formula  space group  system  method  calculated min. direct gap [eV]  measured
Pb2SSe  -  sheet, +2% uniaxial strain in its plane, at right angles to a shortest lattice vector  HSE06@PBE  1.947  -
cadmium hafnate (CdHfO3)  C2/m, No. 12  -  HSE06@PBE  4.166  -
zinc-blende aluminum arsenide  -  under uniaxial strain of -1.5% in the [111] direction  HSE06@PBE  2.725  unstrained AlAs (zincblende, F-43m): smallest direct gap = 3.02 eV (300 K)
Sr2HfSnO6  Fm-3m, No. 225  -  DFT-PBE  3.787  -
ordered Sc0.5In0.25Ga0.25N  Pmm2, No. 25  -0.5% biaxial strain parallel to (001)  DFT-PBE  1.645  -
Hf2ZrTiS8  P-42m  at 7.5 GPa  DFT-HSE06  1.429  -
moganite (SiO2)  C2/c  -  mBJ  8.695  SiO2 (P42/mnm): optical gap = 8.75 eV (single crystal, 290 K, optical absorption threshold)
ordered W0.5Mo0.5O3  P21, No. 4  -  PBE0@PBE  3.637  -
ordered LiTa0.5Nb0.5O3  R-3, No. 148  +1.2% biaxial strain parallel to (0001)  PBE0@PBE  5.440  -
Pb6S3SeTe2  P2/m, No. 10  +1.5% biaxial strain parallel to (001)  DFT-PBE  0.279  -
caesium selenide (Cs2Se)  P63/mmc, No. 194  at 0.5 gigapascals  HSE06@PBE  2.862  -
calcite-type gallium borate  -  under biaxial strain of +3% in the (10-10) plane, other dimensions fixed  HSE06@PBE  5.310  -
Y2NBr3  Ibam, No. 72  at 4.5 gigapascals  PBE0@PBE  5.080  -
PbSrHf2O6  Pmm2, No. 25  -  DFT-PBEsol  3.264  -
MgLu2O4  I4/mmm, No. 139  -  rSCAN  4.010  -
ordered Cd0.5Zn0.5S  P-4m2, No. 115  in the CdZnSe2 lattice  HSE06@PBE  1.830  -
LaYSc2O6  P4/mmm, No. 123  in the LaYGa2O6 lattice  DFT-PBEsol  2.397  -
YScAl2O6  P21/c, No. 14  -  PBE0+D3(BJ)  5.722  -
MgZn2Te3  P3m1, No. 156  -  DFT-PBE  1.220  -
ordered MgS0.25Se0.75  R3m, No. 160  -  RPBE  2.650  -
ordered Ge0.3125Si0.6875  Pm, No. 6  -  DFT-r2SCAN  0.785  -
orthorhombic silicon disulfide  Ibam, No. 72  -  PBEsol0  4.820  -
15R-ZnS  R3m  -  DFT-HSE06  3.428  ZnS (sphalerite, F-43m): band gap = 3.6 eV (at Γ)
Ga5AlAs6  R3, No. 146  -  DFT-PBE  0.390  -